Compound & Symmetry & Method & Result & experimental value \\
\hline
Ba3PdZn & P21/m & r²SCAN & mean Bader basin volume (Ba) 36.8 Å³; mean Bader basin volume (Pd) 45.0 Å³; mean Bader basin volume (Zn) 33.8 Å³ & - \\
Th2Al & I4/mcm & r²SCAN & unscreened plasma energy of free electrons 3.99 eV; least unscreened plasma energy over polarisations 3.53 eV; lowest plasmon 13.52 eV; plasmonic quality −ε1/ε2 at 633 nm 0.63; sunlight absorbed by an opaque piece 25 %; daylight through a 10 nm film 14 % & - \\
cubic TiRuRhSn & F-43m & r²SCAN & permittivity at 633 nm (ε1) 21; permittivity at 633 nm (ε2) 20 & - \\
tetragonal SrLaMg$_2$Rh & P4/mmm & r²SCAN & resistivity times mean free path along worst axis 24.5 ×10⁻¹⁶ Ω m² & - \\
Ba4Ta3VO12 & Im-3m & r2SCAN+U & permittivity at 633 nm (ε1) -2.2; permittivity at 633 nm (ε2) 1.6 & - \\
trigonal Ni$_3$Zn$_2$Ga & P-3m1 & r²SCAN & reflectance (450 nm) 38 %; reflectance (550 nm) 52 %; reflectance (633 nm) 56 %; reflectance (650 nm) 57 % & - \\
rhombohedral BiGaTe$_2$ & R-3m & r2SCAN+rVV10 & bulk over shear modulus 1.23; longitudinal sound speed 3.33 km/s; transverse sound speed 2.08 km/s; mean sound speed 2.29 km/s; Debye temperature 219 K; minimum lattice thermal conductivity 0.43 W/(m K) & - \\
LaVO4 & I41/a & r²SCAN & calculated band gap 3.51 eV & LaVO4 (P21/c): optical gap = 3.4 eV (roughly, from a Tauc plot that assumes an indirect gap, at room temperature, by diffuse reflectance, on a polycrystal) \\
monoclinic Sn$_4$Se$_3$S$_2$ & C2/m & HSE & calculated band gap 0.00 eV & - \\
tetragonal Ag$_5$BiF$_8$ & I-4m2 & r²SCAN & electrons per atom (filled shells, F 2p) 5.7; band centre from the valence band top (filled shells, F 2p) -3.83 eV & - \\
orthorhombic LaNi & Pnma & r²SCAN & nearest neighbours (Ni–Ni) 2.61 Å; nearest neighbours (La–Ni) 2.89 Å & - \\
monoclinic MgMnP$_2$O$_7$ & C2 & r2SCAN+U & distance to the next valence band of its spin 0.75 eV & - \\
cubic Ba$_2$MgSn & Fm-3m & r²SCAN & interband ε2 (0.5 eV) 47; interband ε2 (0.75 eV) 21; interband ε2 (1 eV) 15; interband ε2 (1.25 eV) 28; interband ε2 (1.5 eV) 15; interband ε2 (2 eV) 23 & - \\
K3VCl6 & P21/c & r2SCAN+U+rVV10 & volume 27.4 Å³ per atom & - \\
orthorhombic LaLuNi$_2$Al$_4$ & Amm2 & r²SCAN & absorption of a small sphere in water (400 to 700 nm) 16 μm²/μm³; absorption of a small sphere in water (700 to 1350 nm) 4.9 μm²/μm³ & - \\
Gd2US5 & Pnma & r2SCAN shifted to the HSE06 gap & refractive index at 589 nm (along a) 2.94; refractive index at 589 nm (along b) 2.95; refractive index at 589 nm (along c) 3.01 & - \\
cubic NaAu$_3$Ge & Pa-3 & r²SCAN & quadrupole coupling size (Ge) 17.5 MHz; highest NQR line (Ge) 2.92 MHz & - \\
monoclinic Ba$_6$P$_2$TeBr$_3$ & C2/m & r2SCAN+rVV10 & states at Fermi level with spin-orbit coupling 0.26 per eV per atom & - \\
PbInPuBr6 & P-31c & r2SCAN+U & field gradient Vzz (Br) -12.5 ×10²¹ V/m²; field gradient's asymmetry (Br) 0.22; quadrupole coupling size (Br) 93.2 MHz; highest NQR line (Br) 47.0 MHz & - \\
hexagonal Zr$_2$ZnAl$_3$ & P6$_3$/mmc & r²SCAN & permittivity at 633 nm (ε1) 4.4; permittivity at 633 nm (ε2) 24 & - \\
CsCdH & Cmcm & HSE & calculated band gap 0.00 eV & - \\
Ca3TeS2 & Immm & r²SCAN & r2SCAN gap without the coupling 1.97 eV & - \\
orthorhombic CaYGa$_2$ & Amm2 & r²SCAN & volume 24.9 Å³ per atom & - \\
tetragonal Mg$_2$ZrGa & P4/mmm & r²SCAN & nearest neighbours (Mg–Mg) 2.95 Å; nearest neighbours (Zr–Ga) 2.95 Å & - \\
tetragonal Ti$_8$CoAg$_3$ & P4/mmm & r²SCAN & formation energy -0.10 eV per atom & - \\
tetragonal Rh$_4$InGa$_3$ & I4/mmm & r²SCAN & plasma frequency 5.13 eV; rms Fermi velocity 6.53 ×10⁵ m/s; resistivity times mean free path 13.7 ×10⁻¹⁶ Ω m²; lowest plasma frequency 4.60 eV; highest plasma frequency 6.04 eV; resistivity times mean free path along best axis 9.24 ×10⁻¹⁶ Ω m² & - \\
triclinic Zn$_6$VO$_4$(PO$_4$)$_3$ & P1 & r²SCAN & r2SCAN gap without the coupling 3.81 eV & - \\
tetragonal MgRh$_4$Zn$_8$ & I4/mmm & r²SCAN & states at the Fermi level per eV per atom of its element (Rh 4d) 0.38; states at the Fermi level per eV per atom of its element (Zn 3d) 0.010 & - \\
monoclinic Na$_3$Mg$_2$NpS$_6$ & C2/m & r²SCAN & nearest neighbours (Np–S) 2.62 Å; nearest neighbours (Mg–S) 2.64 Å; nearest neighbours (Na–S) 2.86 Å & - \\
C4H8N4 & P21/c & r2SCAN+rVV10 shifted to the HSE06 gap & refractive index at long wavelengths 1.66; electronic permittivity 2.75; refractive index at 589 nm 1.68; birefringence at long wavelengths 0.150; birefringence at 589 nm 0.160; Abbe number 47 & - \\
orthorhombic Ba$_2$InGa & Amm2 & r²SCAN & unscreened plasma energy of free electrons 1.64 eV; least unscreened plasma energy over polarisations 1.30 eV; lowest plasmon 9.21 eV; sunlight absorbed by an opaque piece 51 %; daylight through a 10 nm film 34 %; width of hyperbolic range 0.00 eV & - \\
La2Ni2Cu3 & C2/m & r²SCAN & plasma frequency 3.15 eV; rms Fermi velocity 4.26 ×10⁵ m/s; resistivity times mean free path 22.4 ×10⁻¹⁶ Ω m²; lowest plasma frequency 2.11 eV; highest plasma frequency 3.81 eV; resistivity times mean free path along best axis 16.3 ×10⁻¹⁶ Ω m² & - \\